DFT results

Q: What does GGA-PBEsol give for tetragonal PtCd₂Zn (space group P4/mmm) (uniaxially strained by -2% along [001])?
A: The volume is 17 Å³ per atom.

Q: What does r²SCAN give for monoclinic TiV₃O₈ (space group Cm) ((001)-plane biaxial strain: -3.6%, cell clamped out of plane)?
A: The mean NN distance is 1.778 Å, the shortest V–X distance (X in the first shell) is 1.663 Å and the longest center-to-vertex distance in the V coordination polyhedron is 2.033 Å.

Task: estimate the PBE0@PBE result for rock-salt strontium selenide.
Answer: calculated E_gap 3.9 eV
When SrSe (Fm-3m) is measured, the band gap is 3.81 eV (NaCl structure, 2 K, indirect, X-Gamma).

Q: What does SevenNet-0 (machine-learned potential) give for rhombohedral PbZn₄S₅ (space group R3m)?
A: The volume is 22 Å³ per atom.

Task: estimate the GGA-PBEsol result for trigonal CaH₁₂O₆Br₂ (space group P321) (uniaxially strained by -0.5% along [0001]).
Answer: electron band mass 0.40 mₑ

Q: What does PBE0@PBE give for Sr2InSbN4 (space group C2/m)?
A: The calculated E_gap is 2.0 eV.

Task: estimate the PBE+D3(BJ) result for hexagonal GaBNP (space group P6̄m2) (remark: doubtful).
Answer: c 6.715 Å

Task: estimate the GGA-PBE result for tetragonal AgCuSn (space group I4/mmm) (uniaxially strained by -2.4% along [110]).
Answer: DOS within ~0.2 eV of EF 0.316 states/eV per atom, energy relative to the unstrained structure 2.421 meV per atom and longitudinal stress in uniaxial tension (+) or compression (−) -1.692 GPa

Task: estimate the SevenNet-l3i5 (machine-learned potential) result for Sn3SiO8 (space group Cmmm) (at 10 GPa).
Answer: volume 11 Å³ per atom

Task: estimate the r²SCAN result for Pb3SSeTe (space group P3m1).
Answer: bulk modulus B0 50 GPa

Task: estimate the DFT-LDA result for tetragonal Fe₃Co₂Ni (space group P4/mmm).
Answer: DOS within ~0.2 eV of EF 1.091 states/eV per atom, spin polarisation near the Fermi level -74.59 % and maximum local spin moment 2.704 μ_B

Task: estimate the r²SCAN result for rhombohedral Ti₃TlNi₄O₁₂ (space group R3̄).
Answer: maximum local spin moment 1.580 μ_B

Task: estimate the Stillinger-Weber (force field) result for orthorhombic Zn₅SSe₃Te (space group Imm2) (ε_biax = +1.6% in the (001) plane).
Answer: energy relative to the unstrained structure 4.213 meV per atom and avg. in-plane stress (+ = tension) 1.796 GPa

Q: What does GGA-PBE give for α-manganese sulphate (ferromagnetic order)?
A: The maximum local spin moment is 4.875 μ_B.
Experimentally, MnSO4 (Cmcm) has an ordered moment of 4.8 μB (for Mn, at 4.2 K, by neutron diffraction, on a polycrystal).

Q: What does HSE06@PBE give for rhombohedral ordered Al₀.₅Ga₁.₅O₃ (space group R3) ((0001)-plane biaxial strain: +2%, cell clamped out of plane)?
A: The calculated E_gap is 4.2 eV.
In the lab, Al0.5Ga1.5O3 (alloy, monoclinic beta, C2/m) shows a band gap of 5.15 eV (film, XPS energy loss onset).

Task: estimate the GGA-PBE result for rhombohedral MgGeTi₂O₆ (space group R3) (remark: without LO-TO splitting).
Answer: highest phonon wavenumber at q = 0 (without LO–TO splitting) 675 cm-1

Task: estimate the HSE06@PBE result for LiBiO3 (space group R-3).
Answer: calculated smallest direct gap 2.573 eV
Measurements on LiBiO3 (Pccn) find an optical gap of 1.7 eV (diffuse reflectance).

Q: What does PW91 give for a sheet of SnS2 (+0.75% biaxial strain in its plane)?
A: The IP is 6.8 eV.

Task: estimate the MACE-MPA-0 (machine-learned potential) result for rhombohedral MoAg (space group R3̄m).
Answer: ΘD (elastic) 207.8 K

Task: estimate the DFT-LDA result for monoclinic ordered MoSe₀.₂₅Te₁.₇₅ (space group Pm) (ε_biax = -1.5% in the (001) plane) (remark: doubtful).
Answer: electron band mass 0.47 mₑ

Q: What does GGA-PBEsol give for tetragonal ordered In₀.₇₅Ga₀.₂₅Se (space group I422) (ε_biax = +2.4% in the (110) plane)?
A: The energy relative to the unstrained structure is 5.655 meV per atom and the avg. in-plane stress (+ = tension) is 1.462 GPa.

Q: What does GGA-PBEsol give for Cd2AsI (space group P-6m2) (at 1 GPa)?
A: The DOS within ~0.2 eV of EF is 0.249 states/eV per atom and the mean magnitude of the group velocity on the Fermi surface is 5.321 10⁵ m/s.

Task: estimate the GGA-PBE result for monoclinic FeNi₄ (space group C2/m) (uniaxially strained by +1.6% along [100]).
Answer: DOS within ~0.2 eV of EF 1.272 states/eV per atom, spin polarisation near the Fermi level -73.73 %, maximum local spin moment 2.716 μ_B, energy relative to the unstrained structure 2.370 meV per atom and longitudinal stress in uniaxial tension (+) or compression (−) 4.398 GPa

Q: What does HSE06@PBE give for K2ClBr (space group R-3m) (-1.5% uniaxial strain along [11-20])?
A: The calculated smallest direct gap is 5.591 eV.

Q: What does PET-OMAD-S (machine-learned potential) give for orthorhombic HfZr₂NbN₄ (space group Cmmm) (ε_biax = +0.75% in the (001) plane)?
A: The energy relative to the unstrained structure is 1.926 meV per atom and the avg. in-plane stress (+ = tension) is 3.559 GPa.

Q: What does GGA-PBEsol give for tetragonal SrCaW₂S₆ (space group P4/mmm)?
A: The volume is 21 Å³ per atom.

Q: What does PBE+D4 give for tetragonal cupric chloride (space group P4/mmm)?
A: The DOS within ~0.2 eV of EF is 0.552 states/eV per atom, the mean magnitude of the group velocity on the Fermi surface is 4.297 10⁵ m/s and the energy per atom referenced to the R3̄m structure is 186.1 meV per atom.

Task: estimate the SevenNet-0 (machine-learned potential) result for orthorhombic BaPbZr₂O₆ (space group Pmm2).
Answer: shear modulus (VRH average) 62.41 GPa and Hill-averaged Young's modulus 161.0 GPa

Task: estimate the GGA-PBE result for trigonal Al₂Cu (space group P3̄m1) ((0001)-plane biaxial strain: +2.4%, cell clamped out of plane).
Answer: DOS within ~0.2 eV of EF 0.247 states/eV per atom, mean magnitude of the group velocity on the Fermi surface 10.05 10⁵ m/s and avg. in-plane stress (+ = tension) 4.534 GPa

Q: What does GFN1-xTB (tight binding) give for hcp palladium (space group P6₃/mmc)?
A: The volume is 16 Å³ per atom.
Measurements on Pd (Fm-3m) find a volume of 14.71 Å³/atom (diffraction).

Q: What does DFT-LDA give for cubic Al₄PN₃ (space group P4̄3m)?
A: The frequency of the lowest Γ-point optical mode (negative values denote imaginary frequencies) is 241.8 cm-1.

Q: What does r²SCAN give for rhombohedral scandium aluminate (space group R32)?
A: The calculated E_gap is 5.0 eV.